Calculated properties

Compound & Symmetry & System & Method & Remark & Bulk modulus [GPa] & experiment \\
\hline
Fe2AuPdNi4 & P4/mmm & - & EAM (force field) & - & 139 & - \\
MnPd6Au2 & C2/m & - & MACE-MPA-0 (machine-learned potential) & - & 141 & - \\
Hg2Zn4S3Se3 & P3m1 & - & MACE-MPA-0+D3(BJ) (machine-learned potential) & - & 63 & - \\
SrLu2HfO6 & R-3 & - & MACE-MPA-0+D3(BJ) (machine-learned potential) & - & 126 & - \\
ZrPd2In & P4/mmm & - & vdW-DF-cx & - & 131 & - \\
NaCaScF6 & P3 & - & PET-MAD-S 1.6 (machine-learned potential) & - & 90 & - \\
PdZn2Al & P6_3/mmc & - & PET-OMat-S (machine-learned potential) & - & 104 & - \\
MgBeGe2P4 & I-4 & - & r2SCAN & - & 81 & - \\
MgHfTe2 & P63/mmc & - & PBEsol & - & 70 & - \\
PbHg3S2Se2 & Fmm2 & - & PET-OMat-S (machine-learned potential) & - & 40 & - \\
W6PtAl & Pm-3 & - & MACE-MPA-0 (machine-learned potential) & - & 326 & - \\
rock-salt InAs & Fm-3m & at 1 GPa & LDA & - & 83 & InAs (6-coordinate, Fm-3m): bulk modulus 40.6 GPa (high-pressure phase) \\
hcp Pt & P6_3/mmc & - & CHGNet 0.3.0 (machine-learned potential) & - & 225 & Pt (Fm-3m): bulk modulus 274.1 GPa (single crystal, 300 K, inelastic X-ray scattering) \\
Cu2NiSn & P4/mmm & - & optB88-vdW & - & 132 & - \\
1T-TaS2 & P-3m1 & - & r2SCAN+D3(BJ) & - & 50 & - \\
Co5Pt2PdNi2 & P4/mmm & - & MACE-MPA-0 (machine-learned potential) & - & 210 & - \\
MnIr2 & Cmcm & - & SevenNet-0 (machine-learned potential) & not the ground state & 259 & - \\
3R-NbS2 & - & - & rVV10 & - & 51 & bulk modulus 57 GPa (3-layer polytype, powder X-ray diffraction in a diamond anvil cell to 14 GPa) \\
La2Pd4Pt2Al & C2/m & - & PET-OMat-S (machine-learned potential) & - & 116 & - \\
InTe2 & P-3m1 & - & HISS & - & 53 & - \\
Pt6FeIr & P-3m1 & - & MACE-MPA-0 (machine-learned potential) & - & 244 & - \\
BaCdBiBr & P4/nmm & - & r2SCAN & - & 29 & - \\
CrPd12Sn3 & P4/mmm & - & SevenNet-l3i5 (machine-learned potential) & - & 152 & - \\
MnWC2 & P6_3/mmc & - & LDA & - & 398 & - \\
TlGaSeTe & R3m & - & PET-OMAD-S+D3(BJ) (machine-learned potential) & - & 34 & - \\
ordered Sn0.25Ge0.25Si0.5O2 & Pm & - & MACE-MPA-0 (machine-learned potential) & - & 228 & - \\
ordered AlP0.2As0.6Sb0.2 & Imm2 & - & PET-OMAD-S (machine-learned potential) & - & 66 & - \\
Mn2Fe4PdNi5 & Pmm2 & - & PET-OMat-S (machine-learned potential) & - & 148 & - \\
BaLa4Y4 & I4/mmm & on the lattice of BaEu4Y4 & SevenNet-0 (machine-learned potential) & - & 25 & - \\
ZrNbInC & P-3m1 & - & PBEsol & - & 149 & - \\
ordered In0.75Ga0.25N & I-42m & - & r2SCAN & - & 151 & - \\
CSe2 & C2/c & - & rVV10 & - & 9 & - \\